Al2NP (Pmn21) (ε_biax = -1% in the (001) plane) was studied in BLYP, where its calculated bandgap equals 0.45 eV. 1T-VSe2 (P-3m1) ([1-100], [11-20] shear strain component = +1.5%) was studied in HISS, where its calculated bandgap equals 0.00 eV. Within r²SCAN+D4, MgIn2SeS3 (P1) (+3.6% [100] uniaxial strain) is found to have a calculated bandgap of 2.22 eV. Ba2ZrSnO6 (P4/mmm) was studied in DFT-HSE06, where its calculated bandgap equals 4.02 eV. Experimentally, BaZr0.5Sn0.5O3 (alloy, Pm-3m) has a band gap of 4.2 eV (UV-vis diffuse reflectance at room temperature). MnC2N2S2 (P-1) was studied in rVV10, where its calculated bandgap equals 0.82 eV. As measured, MnC2N2S2 (C2/m) has a band gap of 4.2 eV (powder, diffuse reflectance). Within DFT-HSE06, CaO (P63/mmc) is found to have a calculated bandgap of 4.81 eV. When CaO (Fm-3m) is measured, the optical gap is 6.9 eV (at an unstated temperature). Within DFT-r2SCAN, BiInS3 (P21/m) is found to have a calculated bandgap of 1.60 eV. Experiment gives BiInS3 (Pnma) a band gap of 1.3 eV (film, 500 nm, optical absorption). SrGaN (P4/nmm) (-2% [100] uniaxial strain) was studied in DFT-PBEsol, where its calculated bandgap equals 0.00 eV. Sc2Co3Ir3B4 (Cmmm) was studied in DFT-HSE06 (remark: doubtful: it relaxed to a cell whose proportions differ from the given one's by over 8%), where its calculated bandgap equals 0.00 eV. MgSnBr6 (R-3) (ε_biax = -1.5% in the (0001) plane) was studied in DFT-r2SCAN, where its calculated bandgap equals 1.67 eV. AcCuOTe (P4/nmm) (ε_biax = +1% in the (001) plane) was studied in DFT-HSE06, where its calculated bandgap equals 2.15 eV. NaKS (F-43m) was studied in rSCAN, where its calculated bandgap equals 2.74 eV. Within DFT-PBEsol, Au2HgGeTe4 (I-42m) (+0.5% [100] uniaxial strain) is found to have a calculated bandgap of 0.00 eV. LaCuO2 (P63/mmc) (ε_biax = -0.5% in the (0001) plane) was studied in DFT-HSE06, where its calculated bandgap equals 3.92 eV. BaPt2Li4 (I4/mmm) was studied in SCAN, where its calculated bandgap equals 0.00 eV. BaMgS2 (Cmcm) was studied in PBEsol+D3, where its calculated bandgap equals 2.07 eV. Within vdW-DF3-opt1, laitakarite (Bi4Se3) is found to have a calculated bandgap of 0.00 eV. Within M06-SX, PbHg4SeTe4 (R3m) (in the CdHg4SeTe4 lattice) is found to have a calculated bandgap of 0.34 eV. ScGaAlN3 (Imm2) was studied in DFT-HSE06, where its calculated bandgap equals 2.97 eV. Within DFT-HSE06, ReRh2 (Cmcm) (ε_biax = -1% in the (010) plane) is found to have a calculated bandgap of 0.00 eV. Within DFT (LDA), Nb4B2SnSe (P-6m2) (in the Nb4B2SnS lattice) is found to have a calculated bandgap of 0.00 eV. Within MS-PBEl, ScSe (P63mc) is found to have a calculated bandgap of 0.00 eV. Within DFT-HSE06, Mg2Pd3Sn (C2/m) is found to have a calculated bandgap of 0.00 eV. Within DFT-HSE06, MgNiIn (I4mm) (in the MgPtIn lattice) is found to have a calculated bandgap of 0.00 eV. Within DD-r²SCANH, CsTlInNbTe4 (I222) is found to have a calculated bandgap of 1.97 eV. LaInSe2 (Amm2) (in the LaInTe2 lattice) was studied in mBEEF, where its calculated bandgap equals 0.38 eV. V8Pd (I4/mmm) was studied in DFT (LDA), where its calculated bandgap equals 0.00 eV. B5P3AsSb (R3m) was studied in GW (G₀W₀@r²SCAN), where its calculated bandgap equals 0.78 eV. Ge5Si2C (P3m1) was studied in LAK, where its calculated bandgap equals 0.00 eV. SrMgNH (R3m) was studied in DFT-PBEsol, where its calculated bandgap equals 1.56 eV. Within HSEsol+SOC, Sn3Sb2Se6 (P-31m) is found to have a calculated bandgap of 0.00 eV. La3Au3Sb2AsH3 (R3) was studied in DD-r²SCANH, where its calculated bandgap equals 0.72 eV.